First-principles data

formula & space group & theory & computed bandgap [eV] & expt. \\
\hline
CdCuAgSiSe$_{4}$ & No. 82 & HSE06 hybrid DFT & 1.68 & - \\
BiTeBr & P3m1 & HSE06 hybrid DFT & 1.73 & band gap = 0.6 eV (CdI2 type, approximate value) \\
Ru$_{2}$BaO$_{6}$ & No. 162 & HSE06 hybrid DFT & 2.19 & - \\
AlHg$_{2}$CuS$_{4}$ & No. 121 & HSE06 hybrid DFT & 1.48 & - \\
Cd$_{2}$PCl$_{2}$ & No. 14 & HSE06 hybrid DFT & 2.35 & - \\
AgInSnSe4 & I-4 & DD-r2SCANH with spin-orbit coupling & 1.64 & AgInSnSe4 (tetragonal): band gap = 0.94 eV \\
ScCuBaSe$_{3}$ & No. 63 & an optimally tuned hybrid with spin-orbit coupling & 1.79 & - \\
baddeleyite-type NbON & P21/c & HSE06 hybrid DFT & 2.68 & NbON (P21/c): optical gap = 2.1 eV (at an unstated temperature, on a film) \\
Ra$_{3}$CoC$_{3}$N$_{3}$ & No. 176 & r2SCAN meta-GGA & 0.67 & - \\
sodium monoxide & No. 225 & r2SCAN0 & 4.65 & - \\
MnCs$_{3}$Br$_{5}$ & No. 140 & HSE06 hybrid DFT & 5.03 & - \\
Ag$_{3}$InP$_{2}$O$_{8}$ & No. 12 & HSE06 hybrid DFT & 3.00 & - \\